| Crystal | Symmetry | Method | Result | experiment |
|---|---|---|---|---|
| LaRuGe3 | I4mm | r2SCAN meta-GGA | shear modulus 52.5 GPa; Young's modulus 135 GPa | - |
| KAsTeO6 | Imma | r2SCAN+rVV10 | calculated least direct gap 1.71 eV | - |
| CsCuCd3Te4 | C222 | r2SCAN+rVV10 | density 5.60 g/cm³; cohesive energy 2.68 eV/atom | - |
| CuAl2Cl8 | P21/c | r2SCAN+rVV10 | volume 25.3 Å³/atom | volume 27.25 Å³/atom (diffraction) |